DFT results

## Cd2Hg2ZnS5 (I-4m2)
SevenNet-l3i5+D3(BJ) (machine-learned potential) results
lowest optical phonon frequency at Γ (imaginary shown as negative): 25.01 cm⁻¹

## NiYP2 (I-4m2)
DFT (PBEsol) results
bulk elastic modulus: 134 GPa

## KCuH2 (I-42d), neutral H vacancy, 32-atom cell
HSE06 hybrid DFT results
calculated energy gap between occupied and unoccupied states: 0.848 eV
total spin moment m_s of the cell: 1 μB
maximum local spin moment: 0.064 μB

## ZnNb4C2P (P-6m2), Ga dopant on a Zn site (Ga(Zn)), sublattice concentration 1/4
DFT (PBEsol) results
average DOS within approximately ±0.4 eV of the Fermi level: 0.351 states/eV per atom

## Zn2Mg2CsAs3 (P-4m2), neutral missing As atom (v(As)) (4-fold site), 32-site supercell
r2SCAN meta-GGA results
calculated largest energy gap near the Fermi level: 0.291 eV
calculated energy gap between occupied and unoccupied states: 0.000 eV

## RhCa2F8 (C2/m), (1 0 0) face, slab thickness = 9.0 Å
DFT (PBEsol) results
average DOS within approximately ±0.2 eV of the Fermi level: 0.476 states/eV per atom
spin polarisation near the Fermi level: -99.72 %
maximum local spin moment: 0.545 μB

## MoSnSe3Te (P3m1), Sb dopant on a Te site (Sb(Te)), sublattice concentration 1/4
r2SCAN+rVV10 results
lattice parameter a: 3.617 Å
c-axis lattice parameter: 12.62 Å
doped-site bond distance d_avg, averaged over the 3 nearest neighbours: 2.797 Å
atomic volume change ΔΩ/Ω_0: -1.839 %

## orthorhombic inverse perovskite Sr3SiO, (0 0 1) face, slab thickness = 10.6 Å
r2SCAN+D4 results
surface energy per unit area: 0.69 J/m^2

## PbSn4Ge3Se2Te6 (Pm)
r2SCAN meta-GGA results
remark: doubtful: it includes the strain energy of another functional's geometry
E_mix (ref. Sn2Ge2SeTe3 and Sn2Pb2SeTe3, both R3m): 2.674 meV/atom

## Chevrel phase Mo6CaS8, Se dopant on a S site (Se(S)) (next to 1 Ca and 3 Mo), sublattice concentration 1/16
DFT (PBEsol) results
energy of substitution: 0.66 eV

## VRh (P4/mmm), (101) surface, 10.8 Å film
DFT (PBEsol) results
calculated band-gap energy: 0.00 eV

## SnTiHfS6 (Cm)
HSE06+D3(BJ) results
calculated minimum direct band gap: 1.581 eV
hole eff. mass (directional harmonic avg.): 0.853 m₀

## trirutile Ta2MgO6, Cd dopant on a Ta site (Cd(Ta)), sublattice concentration 1/8
HSE06 hybrid DFT results
remark: doubtful: the moment doesn't fit the electron count, so bands are partly filled on this k-mesh
calculated largest energy gap near the Fermi level: 3.665 eV
calculated energy gap between occupied and unoccupied states: 0.000 eV
total spin moment m_s of the cell: 2 μB
maximum local spin moment: 0.304 μB
measured: Ta2MgO6 (P42/mnm): optical gap = 4.28 eV (at an unstated temperature, from the absorption edge in transmission, on a single crystal)

## SnNiRhLaSb (P4/nmm), (1 0 0) face, slab thickness = 6.6 Å
HSE06 hybrid DFT results
remark: doubtful: it includes the strain energy of another functional's geometry
surface energy per unit area: 1.19 J/m^2

## In2Ag4YCe (P4/mmm)
DFT (PBEsol) results
magnetization M: 0.08 Bohr magnetons per atom

## Ga3RhSr (I4mm), (1 0 0) face, slab thickness = 8.7 Å
r2SCAN meta-GGA results
average DOS within approximately ±0.2 eV of the Fermi level: 0.591 states/eV per atom

## Co2NiSi3, (11-20) film, about 8 Å thick ({110} on the underlying cubic axes), with Pd for the outermost Co
r2SCAN meta-GGA results
average DOS within approximately ±0.2 eV of the Fermi level: 0.385 states/eV per atom

## Cu3NiPt (Imm2)
EAM (force field) results
lowest optical phonon frequency at Γ (imaginary shown as negative): 72.15 cm⁻¹

## La8SbAs4S3 (R-3m)
DFT (PBEsol) results
formation energy from the elements: -1.77 eV atom⁻¹

## Pd2CeSi2, film with its surfaces parallel to the (100) planes, ≈8-Å-thick layer
DFT (PBEsol) results
spin polarisation near the Fermi level: 52.97 %
maximum local spin moment: 0.879 μB

## ordered W0.5Mo0.5Si0.5Ge1.5 (Cm), (0 1 0) face, slab thickness = 4.9 Å
r2SCAN meta-GGA results
surface energy per unit area: 2.01 J/m^2

## RuH (Fm-3m), Fe dopant on a Ru site (Fe(Ru)), sublattice concentration 1/16
HSE06 hybrid DFT results
average DOS within approximately ±0.4 eV of the Fermi level: 0.414 states/eV per atom
spin polarisation near the Fermi level: -8.73 %
total spin moment m_s of the cell: 2.422 μB
maximum local spin moment: 3.395 μB

## In3Cu8Hf (P3m1), neutral missing Cu atom (v(Cu)) (site 1 of 4), 36-atom simulation cell, with respect to the elemental phases
MACE-MPA-0 (machine-learned potential) results
E_f: 0.98 eV

## Hf2FeCu (P4/mmm), (110) surface, 6.6 Å film
HSE12 results
magnetization M: 0.07 Bohr magnetons per atom

## Sn3Ge7Si2 (P3m1), Bi dopant on a Sn site (Bi(Sn)) (next to 1 Ge and 3 Sn), sublattice concentration 1/9
r2SCAN meta-GGA results
lattice parameter a: 4.121 Å
c-axis lattice parameter: 20.75 Å
doped-site bond distance d_avg, averaged over the 4 nearest neighbours: 2.818 Å
atomic volume change ΔΩ/Ω_0: 0.871 %

## NbVO4 (I41/a), (0 0 1) face, slab thickness = 5.1 Å
r2SCAN+D3(BJ)-ATM results
maximum local spin moment: 1.512 μB

## EuIr2 (Fd-3m)
DFT (PBEsol) results
density ρ: 16.56 g/cm3
average nearest-neighbor distance: 2.823 Å
lattice parameter a: 7.550 Å
average nearest-neighbor distance around Ir (CN = 6): 2.669 Å
measured: a = 7.566 Å (C15 Laves phase (Cu2Mg type))

## Li4NCl (C2/m), Pb substituting for Li (6-fold site), under -1.5% of biaxial strain in the (10-10) plane (on the ordered crystal's own axes), 1 in 16
BLYP results
total spin moment m_s of the cell: 1 μB
maximum local spin moment: 0.383 μB

## Mo2WTa (P4/mmm), neutral missing Ta atom (v(Ta)), 32-site supercell
OFR2 results
average DOS within approximately ±0.4 eV of the Fermi level: 0.640 states/eV per atom

## InBi2O4F (C2/m), (0 1 0) face, slab thickness = 6.8 Å
HSE06 hybrid DFT results
calculated band-gap energy: 3.34 eV

## SnGe5Si8 (Cm), neutral missing Si atom (v(Si)) (site 7 of 8), 28-site supercell
r2SCAN meta-GGA results
average displacement of first-nearest-neighbor atoms away from the defect site: -0.569 Å
maximum displacement of a host atom from its unrelaxed position: 2.296 Å

## K2PbSeTe (P21/m), (010) surface, 9.0 Å film
HSEsol results
calculated band-gap energy: 2.35 eV